crystal	space group	case	expt.	functional	remark	volume [Å³/atom]
monoclinic HgCP₂	P2₁/c	-	-	r²SCAN+rVV10	-	22.6
monoclinic Al₂Ag₂Mg	C2/m	+1.2% (001) biaxial strain	-	PBEsol	-	17.3
monoclinic ordered Si₀.₅Sn₀.₅	Cm	at p = 3 GPa	-	LDA	-	24.5
rhombohedral Zn₃Sr₂Ge	R3̄m	-	-	SevenNet-l3i5 (machine-learned potential)	doubtful: it relaxed to a cell whose proportions differ from the given one's by over 8%	23.1
TaNbCo6Al4	I4/mmm	-1.5% biaxial strain in the (001) plane	-	r²SCAN+rVV10	-	11.8
stranskiite (Zn₂CuAs₂O₈)	-	-	volume = 12.04 Å³/atom (diffraction)	r²SCAN	-	12.0
tetragonal Ni₂V₃	I4/mmm	-	-	PET-OMat-S (machine-learned potential)	-	12.2
orthorhombic NaK₃Rb₂Cs₂S₄	Fmm2	-	-	LDA	-	30.6
monoclinic Mg₃CdSe₂STe	Cm	-	-	HSE06	-	27.6
tetragonal Cu₂ZrSc₃	P4/mmm	-2.4% (001) biaxial strain	-	r²SCAN	-	18.7
orthorhombic AlGa₂InAs₄	Amm2	-	-	LDA	-	23.5
triclinic Sn₃Zn₄GeN₈	P1	-	-	r²SCAN	-	12.9
NiAs-type ScTe	P63/mmc	+2% biaxial strain in the (11-20) plane	-	LDA	-	24.5
cubic TiCu₃	Fm3̄m	-	-	PBEsol	-	12.5
tetragonal Li₂RbCsS₂	P4mm	-	-	vdW-DF2	-	26.3
tetragonal GaPt₂Mg	P4/mmm	-	-	r²SCAN	-	14.9
Pt3Ni2Au	P4/mmm	at 10 GPa	-	AM05	-	13.3
orthorhombic GaAlO₂Cl₂	Pmm2	-	-	vdW-DF3-opt1	-	15.3
orthorhombic Nb₂Se₅	Fdd2	-	-	r²SCAN	doubtful: this method may have relaxed the cell to another structure than the given one	35.6
orthorhombic AlMoTi₂N₂	Imm2	-	-	HISS	-	11.8
LaCu2SiAs	I4mm	-	-	PBEsol	-	17.1
tetragonal LaNbO₄ (lanthanum niobate)	I4₁/a	uniaxial strain ε = -3% along [001]	unstrained LaNbO4 (C2/c): volume = 13.85 Å³/atom (diffraction)	PBEsol	-	13.6
orthorhombic Al₂BAs₂Sb	Imm2	-	-	PBEsol	-	21.2
tetragonal SnZnCdSe₄	I4̄	+2% (001) biaxial strain	-	r²SCAN	-	27.9
KHCl2	R-3m	-	-	WC	-	30.7
tetragonal Cu₃YCa₂	P4/mmm	-	-	PBEsol	-	21.0
cubic Ga₂Sc₆N	Fm3̄m	+1% (001) biaxial strain	-	r²SCAN	-	19.0
rhombohedral Al₄CdP₄Te	R3m	-	-	r²SCAN	-	22.8
CsCO3	R-3c	-	-	LDA	-	21.5
rhombohedral In₂NSb	R3m	-	-	PBEsol	-	23.4
tetragonal SnPd₂SrP	I4mm	-	-	PET-OMAD-S (machine-learned potential)	-	20.1
cubic HfRh	Pm3̄m	-	volume = 16.80 Å³/atom (diffraction)	SOGGA11	-	17.7